Calculated properties

* MgCu2-type CaAl2: CHGNet 0.3.0 (machine-learned potential) (remark: without LO-TO splitting) maximum zone-center phonon frequency (no LO-TO splitting) 304 cm-1
* YLuSi2O7 (C2, no. 5): PBEsol (remark: without LO-TO splitting) maximum zone-center phonon frequency (no LO-TO splitting) 1073 cm-1
* zinc-blende InP (F-43m, no. 216), +2.4% uniaxial strain along [001], other dimensions held: PET-OMat-S+D3(BJ) (machine-learned potential) (remark: without LO-TO splitting) maximum zone-center phonon frequency (no LO-TO splitting) 289 cm-1; vs experiment: InP (F-43m): highest zone-centre phonon = 304 cm⁻¹ (at room temperature, by Raman scattering, on a single crystal)
* Sr2ZnMoO6 (Fm-3m, no. 225), at 7.5 GPa: PBE (remark: without LO-TO splitting) maximum zone-center phonon frequency (no LO-TO splitting) 847 cm-1
* CdHgZnS3 (P3m1, no. 156), -1.2% biaxial strain in the (0001) plane: SevenNet-0 (machine-learned potential) (remark: without LO-TO splitting) maximum zone-center phonon frequency (no LO-TO splitting) 302 cm-1
* w-BN (P63mc): PET-OMAD-S (machine-learned potential) (remark: without LO-TO splitting) maximum zone-center phonon frequency (no LO-TO splitting) 1130 cm-1; vs experiment: BN (hexagonal, AA' stacking, P63/mmc): highest zone-centre phonon = 1366 cm⁻¹ (Raman spectroscopy)
* TiSi (Cmmm, no. 65), +1.6% uniaxial strain along [001]: PBEsol (remark: without LO-TO splitting) maximum zone-center phonon frequency (no LO-TO splitting) 353 cm-1
* MnCl2, 2D sheet: PBE (remark: without LO-TO splitting) maximum zone-center phonon frequency (no LO-TO splitting) 270 cm-1
* AlB2-type ScB2, +1% uniaxial strain along [11-20]: PBEsol (remark: without LO-TO splitting) maximum zone-center phonon frequency (no LO-TO splitting) 766 cm-1
* SiBr3 (C2/m), +1.12% shear strain between [100] and [010]: rev-vdW-DF2 (remark: without LO-TO splitting) maximum zone-center phonon frequency (no LO-TO splitting) 533 cm-1
* chalcopyrite ZnGeAs2, +1.5% uniaxial strain along [001]: LDA (remark: without LO-TO splitting) maximum zone-center phonon frequency (no LO-TO splitting) 275 cm-1; vs experiment: unstrained ZnGeAs2 (I-42d): highest zone-centre phonon = 276 cm⁻¹ (room-temperature micro-Raman)
* Heusler Ni2ZnGe, at 6 GPa: PBEsol (remark: without LO-TO splitting) maximum zone-center phonon frequency (no LO-TO splitting) 237 cm-1
* Li6Se2ClI (P4/mmm, no. 123): MACE-MPA-0 (machine-learned potential) (remark: without LO-TO splitting) maximum zone-center phonon frequency (no LO-TO splitting) 540 cm-1
* BaInBi (P63/mmc): MACE-MPA-0 (machine-learned potential) (remark: without LO-TO splitting) maximum zone-center phonon frequency (no LO-TO splitting) 92 cm-1
* MoSTe (R3m), +3% biaxial strain in the (0001) plane, other dimensions held: PET-OMAD-S+D3(BJ) (machine-learned potential) (remark: without LO-TO splitting) maximum zone-center phonon frequency (no LO-TO splitting) 395 cm-1
* YGaN2 (I41/amd): PBEsol (remark: without LO-TO splitting) maximum zone-center phonon frequency (no LO-TO splitting) 632 cm-1